First-principles data

HSE06 gives a Li_i⁰ center in RbCrSe2 (R-3m) (28-atom simulation cell) a calculated largest E_g near the Fermi energy of 1.222 eV, a calculated E_LUMO − E_HOMO of 0.315 eV, a total magnetic moment per cell of 22 μB and a max. atomic spin moment m_s of 3.410 μB. PBEsol gives a F_O center in Rb2PdO2 (Immm) (substituted fraction x = 1/14) a calculated largest E_g near the Fermi energy of 0.492 eV and a calculated E_LUMO − E_HOMO of 0.492 eV. r²SCAN+D3(BJ)-ATM gives a V_B⁰ center (site 5 of 6) in B6As5Sb (Pm) (48-atom simulation cell) a calculated largest E_g near the Fermi energy of 0.592 eV and a calculated E_LUMO − E_HOMO of 0.000 eV. HSE06 gives a Pd_Sc center (site 3 of 3) in monoclinic scandia (substituted fraction x = 1/12) a calculated largest E_g near the Fermi energy of 2.380 eV, a calculated E_LUMO − E_HOMO of 2.380 eV, a total magnetic moment per cell of 1 μB and a max. atomic spin moment m_s of 0.588 μB. Experiment gives undoped Sc2O3 (cubic, Ia-3) a band gap of 6.0 eV. HSE06 gives ordered In0.5Al0.5As (P3m1) a calculated largest E_g near the Fermi energy of 1.365 eV and a calculated E_LUMO − E_HOMO of 1.365 eV. r2SCAN predicts that a Ga_Ge center in Ba2ZrGeO6 (Fm-3m) (substituted fraction x = 1/4) has a calculated largest E_g near the Fermi energy of 4.455 eV and a calculated E_LUMO − E_HOMO of 0.000 eV. r2SCAN gives ordered Si0.5Ge0.5 (Pmm2) a calculated largest E_g near the Fermi energy of 0.674 eV and a calculated E_LUMO − E_HOMO of 0.674 eV. Measurements on Si0.5Ge0.5 (alloy, amorphous) find an optical gap of 1.45 eV (film, hydrogenated a-Si,Ge:H, about 50 at.% Ge, glow discharge, Tauc plot). HSE06 predicts that scheelite-type strontium molybdate (I41/a) has a calculated largest E_g near the Fermi energy of 5.413 eV and a calculated E_LUMO − E_HOMO of 5.413 eV. HSE06 gives an In_Fe center (site 1 of 2) in Rb4K2Fe2O5 (Cm) (substituted fraction x = 1/4) a calculated largest E_g near the Fermi energy of 0.949 eV, a calculated E_LUMO − E_HOMO of 0.949 eV, a total magnetic moment per cell of 3 μB and a max. atomic spin moment m_s of 3.405 μB. HSE06 predicts that a V_Rb⁰ center (7-fold site) in Rb2ZnP2Se6 (P-1) (44-atom simulation cell) has a calculated largest E_g near the Fermi energy of 2.626 eV and a calculated E_LUMO − E_HOMO of 0.000 eV. PBE0-1/3+SOC predicts that a Tl_In center in InBiTe2 (R3m) (substituted fraction x = 1/7) has a calculated largest E_g near the Fermi energy of 1.145 eV and a calculated E_LUMO − E_HOMO of 1.145 eV. HISS predicts that a Br_Cl center in K4H3Cl (Cmmm) (substituted fraction x = 1/8) has a calculated largest E_g near the Fermi energy of 5.147 eV and a calculated E_LUMO − E_HOMO of 5.147 eV. r2SCAN gives WMoS2Se2 (P3m1) a calculated largest E_g near the Fermi energy of 0.941 eV and a calculated E_LUMO − E_HOMO of 0.941 eV. In the lab, WMoS2Se2 (alloy, P63/mmc) shows an optical gap of 1.74 eV (nanostructure, UV-Vis absorbance). PBEsol+U predicts that NiSeO4 (Cmcm) has a calculated largest E_g near the Fermi energy of 2.177 eV and a calculated E_LUMO − E_HOMO of 2.177 eV. HSE06 gives a Fr_i⁰ center in FrHO (Cmc21) (36-atom simulation cell) a calculated largest E_g near the Fermi energy of 4.549 eV and a calculated E_LUMO − E_HOMO of 0.000 eV. DSH gives a Ni_Li center in ilmenite-type lithium niobate (substituted fraction x = 1/8) a calculated largest E_g near the Fermi energy of 5.641 eV, a calculated E_LUMO − E_HOMO of 0.000 eV, a total magnetic moment per cell of 1 μB and a max. atomic spin moment m_s of 1.834 μB. In experiments on undoped LiNbO3 (R3c), the band gap is 4.19 eV (ultraviolet reflectivity). PBEsol gives a Ta_Te center in β-tellurium trioxide (25% Ta doping) a calculated largest E_g near the Fermi energy of 1.507 eV and a calculated E_LUMO − E_HOMO of 0.000 eV. Measurements on undoped TeO3 (VF3-type rhombohedral (phase I, beta-TeO3), R-3c) find a band gap of 3.25 eV (powder). HSE06 gives a P_Ga⁰ center (site 7 of 8) in ordered GaP0.625Sb0.375 (Pm) (32-atom simulation cell) a calculated largest E_g near the Fermi energy of 0.796 eV and a calculated E_LUMO − E_HOMO of 0.796 eV. SOGGA predicts that MgZn2Se2Te (P3m1) has a calculated largest E_g near the Fermi energy of 0.363 eV and a calculated E_LUMO − E_HOMO of 0.363 eV. HSE06 gives a F_O center (site 1 of 3) in strontium gallate (SrGa2O4) (Ama2) (substituted fraction x = 1/24) a calculated largest E_g near the Fermi energy of 4.239 eV and a calculated E_LUMO − E_HOMO of 0.000 eV. As measured, undoped SrGa2O4 (phase not stated) has an optical gap of 4.7 eV (optical absorption). RS-DDH gives Ti3GeO8 (P-4m2) a calculated largest E_g near the Fermi energy of 3.800 eV and a calculated E_LUMO − E_HOMO of 3.800 eV. HSE06 gives a Cs_K center in K2H2FeOF5 (C2/c) (substituted fraction x = 1/8) a calculated largest E_g near the Fermi energy of 4.872 eV, a calculated E_LUMO − E_HOMO of 4.872 eV, a total magnetic moment per cell of 20 μB and a max. atomic spin moment m_s of 4.334 μB. HSE06 predicts that a Zn_In center in pyrochlore-type indium disilicate (substituted fraction x = 1/8) has a calculated largest E_g near the Fermi energy of 3.346 eV, a calculated E_LUMO − E_HOMO of 0.000 eV, a total magnetic moment per cell of 1 μB and a max. atomic spin moment m_s of 0.159 μB. PBEsol predicts that a Li_Sn⁰ center in lithium hexafluorostannate (Li2SnF6) (P42/mnm) (36-atom simulation cell) has a calculated largest E_g near the Fermi energy of 3.663 eV and a calculated E_LUMO − E_HOMO of 0.000 eV.